Computed values

Co3Pt3PdZn (P4mm) by AM05 -> total magnetic moment per atom 0.83 Bohr magnetons per atom
S (P3121) by r2SCAN meta-GGA -> volume per atom 27.0 Å³ per atom; vs measured: S (Fddd): volume = 25.52 Å³/atom (diffraction)
CdLa₂O₆Si (P4/mmm), in the unit cell of La₂NiSiO₆ by optB88-vdW (remark: doubtful) -> DOS within ~0.2 eV of E_F 0.122 states/eV per atom
Bi₂FeO₆Sc (R3) by SevenNet-l3i5 (machine-learned potential) -> bulk modulus B_0 104 GPa
O₂Si (Ima2), under biaxial strain of +1% in the (001) plane by DFT (PBEsol) (remark: doubtful) -> hole effective mass (harmonic mean over directions) 4.000 m0
Al₇As₂P₃Sb₂ (R3m) by DFT (PBEsol) -> Debye temperature (elastic) 383.8 K
w-AsB, under biaxial strain of -2.4% in the (0001) plane by DFT (PBEsol) -> ε_zz (z normal to the (0001) plane) 0.403 %
Li2FeCoO4 (P2/m) by DFT (PBEsol) -> maximum local spin moment 3.546 μ_B
O₄Pb₃Sn (Pm) by rev-vdW-DF2 -> theoretical minimum vertical band gap 1.665 eV
Cu₂GaInTe₄ (I-4), uniaxial [001] strain of +3%, laterally clamped by DFT (PBEsol) (remark: doubtful) -> ΔE vs. the undeformed cell 5.364 meV per atom
TiV3O8 (C2/m) by SevenNet-l3i5 (machine-learned potential) -> bulk modulus B_0 219 GPa
Lu₂MgO₄ (I4/mmm) by AM05 (remark: doubtful) -> hole effective mass (harmonic mean over directions) 1.302 m0
SrZrCo4As4 (C2/m), spins ferromagnetic by DFT (PBEsol) -> DOS within ~0.2 eV of E_F 0.544 states/eV per atom, near-E_F spin polarization -5.25 %, maximum local spin moment 0.672 μ_B
MoO₈V₂, free-standing 2D crystal, uniaxially strained by +0.5% along a shortest lattice vector by DFT (PBE) (remark: doubtful) -> VBM depth below vacuum 8.40 eV
BN (F-43m), under 3 GPa by r²SCAN+D3(BJ) -> total (electronic + ionic) dielectric constant 6.8; vs measured: BN (cubic, F-43m) at ambient pressure: static permittivity = 7.1 (300 K, IR reflectivity)
GeP₂Si (P3m1) by DFT-LDA -> volume per atom 22.4 Å³ per atom
ZrSiGe2 (P-4m2) by SevenNet-l3i5 (machine-learned potential) (remark: doubtful: it relaxed to a cell whose proportions differ from the given one's by over 8%) -> volume per atom 24.1 Å³ per atom
Al₃C₅Ti₃ (P6₃/mmc) by PET-OMAD-S (machine-learned potential) -> lowest zone-center optical phonon frequency (negative if imaginary) 73.12 1/cm
Ge₇Sn₃ (R3m), +2.25% biaxial strain in (0001), no Poisson relaxation by DFT (PBE) -> DOS within ~0.2 eV of E_F 0.129 states/eV per atom, ΔE vs. the undeformed cell 9.203 meV per atom, half-trace of the in-plane stress tensor (compression negative) 2.360 GPa
GaInO₃ (R-3), [1-100]–[11-20] shear strain: +1.12% by DFT (PBE) -> nearest-neighbor distance averaged over all atoms 2.008 Å, min. Ga–1NN distance 1.975 Å, maximum first-shell bond length around gallium 2.100 Å
berndtite (S₂Sn) (P-3m1) by PBE+D3(BJ) -> enthalpy of formation -0.53 eV per atom; vs measured: formation enthalpy = -153.6 kJ/mol, or -0.5307 eV/atom (298 K)
O₃PbSr (I4/mcm) by SevenNet-0 (machine-learned potential) -> energy per atom referenced to the Cmcm structure 29.60 meV per atom
GeO₈SiSn₂ (Pmmm) by rSCAN -> hole effective mass (harmonic mean over directions) 1.597 m0
CoCu (P-6m2) by DFT-LDA -> total magnetic moment per atom 0.75 Bohr magnetons per atom
Al₂AsP (R3m), +3% uniaxial strain parallel to [0001] by HSE06@PBE -> theoretical VBM–CBM gap 1.98 eV
L21 MnNi₂Si by DFT (PBEsol) -> lattice parameter a 5.621 Å, D_calc 7.495 g/cc, nearest-neighbor distance averaged over all atoms 2.434 Å
Ta5SbAs3 (Cm), +1% biaxial strain in the (001) plane by DFT (PBEsol) -> maximum first-shell bond length around arsenic 2.893 Å, ε_zz (z normal to the (001) plane) -0.682 %
MoC (P63/mmc) by RPBE (remark: doubtful) -> Fermi-surface average of v_F 3.531 10⁵ m/s
Ge₂MgO₅Ti (P3m1) by rVV10 -> volume per atom 14.4 Å³ per atom
InLiOTe (Pmm2) by DFT (PBE) (remark: doubtful: it includes the strain energy of another functional's geometry) -> enthalpy of formation -0.89 eV per atom
F₃O₄PSn₃ (R3), +0.8% uniaxial strain parallel to [1-100] by DFT (PBE) -> ΔE vs. the undeformed cell -0.065 meV per atom, uniaxial stress (+ tensile, − compressive) 0.140 GPa
GeRu₂Si (P2₁), uniaxial [010] strain of +1.6%, laterally clamped by optB86b-vdW (remark: doubtful: the gap is so narrow that the bands may be crossed or inverted) -> theoretical VBM–CBM gap 0.09 eV; vs measured: unstrained RuSi0.5Ge0.5 (alloy, P213): band gap = 0.2 eV (electrical transport)